First-principles data

r2SCAN+rVV10 run on Tl2PdAs4Se6S2(110) surface [C2/m] finished: surface energy per unit area = 0.18 J/m2
r2SCAN+rVV10 run on BaCaPH(0001) surface [R3m] (remark: may be polar) finished: surface energy per unit area = 0.44 J/m2
r²SCAN run on Mn5Fe2H13 [P-1] finished: mass per unit volume = 4.48 g cm⁻³, energy above the lowest-energy combination of other phases = 48 meV/atom, E_coh = 2.85 eV/atom, DOS at EF = 0.10 per eV per atom
HSE06 run on BaSr3CdZn3Sn19 [R3m] finished: calculated band gap Eg = 0.12 eV
HSE06 run on Li2BeSiO4 [I-4] finished: calculated band gap Eg = 8.22 eV
HSE06 run on BiAs3O6 [P4_332] finished: net magnetization = 0.00 μB/atom
r2SCAN+rVV10 run on LiSnBi2Sb [R-3m] finished: net magnetization = 0.00 μB/atom
isotropic Eliashberg theory in r2SCAN run on Ho4Sb3 [I-43d] finished: isotropic Eliashberg Tc (r2SCAN) = 1.6 K
r²SCAN run on Mo5N4 [R-3m] finished: atomic volume = 10.7 Å^3/atom
r²SCAN run on CaMgPtO4 [Pnma] finished: mass per unit volume = 6.85 g cm⁻³, E_coh = 5.03 eV/atom
r²SCAN run on Be3As2 [P-1] finished: atomic volume = 14.8 Å^3/atom
r2SCAN+rVV10 run on RaPrCuS3(130) surface [Cmcm] (remark: 4f levels left out) finished: valence band maximum below the vacuum level = 3.91 eV
r²SCAN run on BaW6Br3Cl11(110) surface [P2_1] finished: surface energy per unit area = 0.11 J/m2
r2SCAN+rVV10 run on RuRh3In4 [Cmmm] finished: bulk modulus = 183 GPa
r²SCAN run on Li6Cu16Si7 [Fm-3m] finished: mass per unit volume = 5.53 g cm⁻³, energy above the lowest-energy combination of other phases = -25 meV/atom, E_coh = 3.82 eV/atom, DOS at EF = 0.31 per eV per atom
r2SCAN, at 300 K with vibrations run on B2 NiAl finished: r2SCAN volume at 300 K including vibrational effects = 11.89 Å^3/atom; vs expt.: volume = 11.96 Å³/atom (diffraction)
r²SCAN run on Ti3N [P6_322] finished: net magnetization = 0.00 μB/atom
r2SCAN+rVV10 run on ordered Hf0.5Zr0.5S3 [Pm] finished: shear modulus μ = 27 GPa, modulus of elasticity in tension = 68 GPa
r²SCAN run on Ni5ZnAl3Ge [R3m], spin-orbit: if heavy finished: phonon-limited resistivity at 300 K along the most conductive direction (r2SCAN, with any spin-orbit correction) = 10.00 μΩ·cm, resistivity anisotropy ρ_max/ρ_min (r2SCAN, with any spin-orbit correction) = 1.36, ρph(77 K) from Ziman's formula (r2SCAN, with any SOC correction) = 1.80 μΩ·cm, r2SCAN phonon-limited temperature coefficient of resistivity α at 300 K with any correction for spin-orbit coupling = 0.361 % per K, r2SCAN Drude scattering time τ of electrons at 300 K, including any SOC correction = 11.1 fs, plasma frequency ωp (r²SCAN, with any spin-orbit correction) = 6.34 eV
r²SCAN run on CuGeP2 [Pmc2_1] finished: net magnetization = 0.00 μB/atom
DD-r2SCANH with spin-orbit coupling run on ZrSn3O8 [Pmn2_1] finished: DD-r²SCANH direct–fundamental gap difference Eg,dir − Eg = 0.00 eV
r²SCAN run on SrZrN2 [R-3m] finished: shear modulus μ = 117 GPa, modulus of elasticity in tension = 283 GPa
r²SCAN run on Hf3AlB8 [P6/mmm], (0001) surface finished: WF = 4.68 eV
r²SCAN run on ThHfZr4Ge2O16 [P2] finished: mass per unit volume = 7.03 g cm⁻³, energy above the lowest-energy combination of other phases = 29 meV/atom, E_coh = 6.98 eV/atom